First-principles data

Cu2AlGaS4 (I-4)
functional: PBE
remark: without LO-TO splitting
highest phonon wavenumber at q = 0 (without LO–TO splitting): 416 1/cm

bismuth niobium selenide (BiNbSe4) (Cm, monoclinic)
functional: PET-OMat-S (machine-learned potential)
remark: without LO-TO splitting
highest phonon wavenumber at q = 0 (without LO–TO splitting): 248 1/cm

Cd2Hg2S3Se (P3m1, trigonal), +1% biaxial strain in the (10-10) plane
functional: PBE
remark: without LO-TO splitting
highest phonon wavenumber at q = 0 (without LO–TO splitting): 266 1/cm

LaCaAlTiO6 (F-43m)
functional: PBEsol
remark: without LO-TO splitting
highest phonon wavenumber at q = 0 (without LO–TO splitting): 841 1/cm

Rh-Cu-Al compound RhCuAl4 (P4/mmm, tetragonal)
functional: SevenNet-l3i5 (machine-learned potential)
remark: without LO-TO splitting
highest phonon wavenumber at q = 0 (without LO–TO splitting): 379 1/cm

Pd-Fe-Pt-Ni compound PdFe2Pt4Ni5 (Pmm2, orthorhombic)
functional: MACE-MPA-0 (machine-learned potential)
remark: without LO-TO splitting
highest phonon wavenumber at q = 0 (without LO–TO splitting): 236 1/cm

YH2Cl (P6/mmm, hexagonal)
functional: PET-OMAD-S (machine-learned potential)
remark: without LO-TO splitting
highest phonon wavenumber at q = 0 (without LO–TO splitting): 1322 1/cm

silver copper sulfide (AgCuS) (Cmcm, orthorhombic), -3.6% biaxial strain in the (010) plane
functional: PET-OMAD-S+D3(BJ) (machine-learned potential)
remark: doubtful: it relaxed to a cell whose proportions differ from the given one's by over 8%; without LO-TO splitting
highest phonon wavenumber at q = 0 (without LO–TO splitting): 331 1/cm

brookite TiO2 (Pbca)
functional: SevenNet-0 (machine-learned potential)
remark: without LO-TO splitting
highest phonon wavenumber at q = 0 (without LO–TO splitting): 799 1/cm
measured: TiO2 (rutile, P42/mnm): highest zone-centre phonon 826 cm⁻¹ (single crystal, B2g mode)

Al5InN6 (P31m)
functional: r2SCAN+D3(BJ)-ATM
remark: without LO-TO splitting
highest phonon wavenumber at q = 0 (without LO–TO splitting): 782 1/cm

fluorite CaF2, +0.5% uniaxial strain along [001]
functional: PBE
remark: without LO-TO splitting
highest phonon wavenumber at q = 0 (without LO–TO splitting): 308 1/cm
measured: unstrained CaF2 (fluorite, Fm-3m): highest zone-centre phonon 323 cm⁻¹ (single crystal, 300 K, Raman spectroscopy)

hcp Ag
functional: PET-OMAD-S (machine-learned potential)
remark: without LO-TO splitting
highest phonon wavenumber at q = 0 (without LO–TO splitting): 171 1/cm